Calculated properties

Formula	Space group	System	measured	Theory	Atomic volume [Å³ per atom]
Hf1 S8 Ti2 V1	P2/m, No. 10	-	-	PBEsol	18.3
NaCl-type strontium monosulfide	-	at 3 GPa	SrS (Fm-3m) at ambient pressure: volume = 27.26 Å³/atom (diffraction)	PBE	26.3
ordered Sn0.1Si0.4Ge0.5	I-4, No. 82	+0.8% uniaxial strain along [001]	-	PET-OMat-S (machine-learned potential)	23.3
B2 YZn	Pm-3m	-	volume = 22.90 Å³/atom (diffraction)	PBEsol	21.8
orthorhombic tungsten(IV) telluride	-	-	-	r²SCAN+rVV10+SOC	26.3
Ge7 Si4 Sn3	R3m, No. 160	R3m order with 29% unlike pairs	-	PBEsol	24.2
ordered Sc0.8In0.2N	Immm, No. 71	-	-	r²SCAN+rVV10	11.6
Al1 Ru2 Ti1	P4/mmm, No. 123	+1% uniaxial strain along [001]	-	SevenNet-0 (machine-learned potential)	14.2
Fe1 Pt3	P4/mmm, No. 123	at 4.5 GPa	Fe1 Pt3 (Pm-3m) at ambient pressure: volume = 14.42 Å³/atom (diffraction)	PBEsol	14.0
ordered In0.5Al0.5As0.25Sb0.75	Pmm2, No. 25	-	-	PET-OMat-S (machine-learned potential)	31.4
zirconium monosilicide	F-43m, No. 216	-	ZrSi (Cmcm): volume = 17.49 Å³/atom (diffraction)	PBEsol	27.2
B20 nickel monosilicide	P213, No. 198	+1.6% biaxial strain in the (001) plane	unstrained NiSi (Pnma): volume = 12.10 Å³/atom (diffraction)	PBE	11.6
C1 O8 Si3	P3, No. 143	-	-	r2SCAN	13.2
copper silver sulfide	Pnma, No. 62	-	AgCuS (Pmc21): volume = 17.63 Å³/atom (120 K, diffraction)	PET-OMAD-S (machine-learned potential)	16.8
ordered Ta0.5Nb0.5WCN	Pmm2, No. 25	+1.5% biaxial strain in the (001) plane	-	PBEsol	10.7
ordered LaPd2Ga1.5Al1.5	P6/mmm, No. 191	+2% biaxial strain in the (10-10) plane	-	PET-OMat-S (machine-learned potential)	19.2